Calculated properties

[PET-OMat-S+D3(BJ) (machine-learned potential)] zinc-blende cadmium(II) sulfide in F-43m: cell volume per atom = 25.2 Å^3/atom [lab value: volume = 24.81 Å³/atom (diffraction)]